We ran r2SCAN meta-GGA on the (110) C5Mo6 surface (space group C2/m, no. 12) (film thickness 8.9 Å) and found that its computed VBM–CBM gap is 0.00 eV.

We ran DFT (PBE) on LiNCO (space group Cm) and found that its highest Γ-point phonon frequency of the simulation cell is 2260 cm⁻¹.

We ran PBE+D3(BJ) on TaWS4 (space group Pmma) and found that its ΔH_f is -1.05 eV per atom.

When a (110) thin film of HfRu (~9 Å thick, outermost Hf replaced by Ti) is calculated with DFT (PBE), the computed VBM–CBM gap is 0.00 eV.

When the (010) BiPb surface (space group P21/m, no. 11) (film thickness 4.5 Å) is calculated with DFT (PBEsol), the surface energy σ is 0.30 J m⁻².

We ran DFT (PBE) on a (10-10)-oriented surface of moncheite (platinum ditelluride) (film thickness 3.5 Å) and found that its computed minimum direct energy gap is 1.146 eV. As measured, PtTe2 (layered 1T, P-3m1) has a band gap of 0.5 eV (monolayer, scanning tunneling spectroscopy).

When a neutral Ge interstitial in GeSiC2 (space group P63mc) (32-atom cell, from the pure elements) is calculated with MACE-MPA-0 (machine-learned potential), the formation enthalpy is 7.72 eV.

We ran r2SCAN meta-GGA on the (001) surface of rock-salt PbSe (space group Fm-3m) (9.3 Å film) and found that its electron affinity (EA) is 3.55 eV. In the lab, PbSe (Fm-3m) shows an electron affinity of 4.2 eV.

When CoNiIrSi6 (space group Imm2) is calculated with r2SCAN+rVV10, the density of electronic states g(E) within roughly 0.4 eV on either side of the Fermi level is 0.234 states/eV per atom and the ΔE_mix vs. Immm CoNi2Si6 and Immm CoIr2Si6 is -7.328 meV/atom.

When the (110) cobalt monogermanide surface (space group Pm-3m, no. 221) (film thickness 10.2 Å) is calculated with AM05, the workfunction is 4.48 eV.

We ran DFT (PBEsol) on neutral H_i in Ge3N8Si3 (space group R3, no. 146) (28-atom simulation cell) and found that its maximum host-atom displacement Δr_max is 0.186 Å.

When NbO14Sc6Ta (space group C2, no. 5) is calculated with DFT (PBE), the average volume per atom is 12.0 Å3/atom.

We ran MACE-MPA-0 (machine-learned potential) on the (010) CoFe surface (space group P21/m, no. 11) (film thickness 16.0 Å) and found that its surface energy σ is 2.44 J m⁻².

We ran r2SCAN meta-GGA on Hg2MgTe3 (space group I-4m2, no. 119) and found that its computed minimum direct energy gap is 0.478 eV.

We ran DFT (PBEsol) on H_O (next to 1 Mo) in MoO6W (space group P4mm, no. 99) (1/24 substitution) and found that its lattice parameter a is 5.307 Å, its lattice constant c is 3.919 Å, its mean distance between the dopant and the closest atom is 1.738 Å and its ΔV/V (per-atom volumes) is -1.000 %.

When Co2CuNi2 (space group R-3m, no. 166) is calculated with r2SCAN+rVV10, the density of electronic states g(E) within roughly 0.2 eV on either side of the Fermi level is 0.895 states/eV per atom, the spin polarization around the Fermi energy is -70.11 % and the maximum spin magnetic moment on a single atom is 1.949 μ_B.